Simulation summary

According to r2SCAN meta-GGA, rhombohedral nickel carbide has a calculated band gap of 0.00 eV.
According to r2SCAN+rVV10, Nb8NiPTe8 (C2/m) has a calculated band gap of 0.00 eV.
At the r2SCAN meta-GGA level, Co3RuN4 (cobalt ruthenium nitride) (P-43m) shows a calculated band gap of 0.00 eV.
At the G0W0 with spin-orbit coupling level, BiNbO4 (Pnna) shows a calculated band gap of 4.47 eV. When BiNbO4 (Pnna) is measured, the optical gap is 3.08 eV (at an unstated temperature, by diffuse reflectance, on a polycrystal).
According to HSE06 hybrid DFT, Sr4HfSb4 (strontium hafnium antimonide) (P-43n) has a calculated band gap of 1.79 eV.
According to r2SCANh, indium oxide (In2O3) (Pbcn) has a calculated band gap of 2.44 eV. When In2O3 (Ia-3) is measured, the optical gap is 3.75 eV (undoped).
At the HSE06 hybrid DFT level, Sr3SnI2 (C2/m) shows a calculated band gap of 0.73 eV.
According to r2SCAN meta-GGA, K3OsN3 (P63/m) has a calculated band gap of 2.74 eV.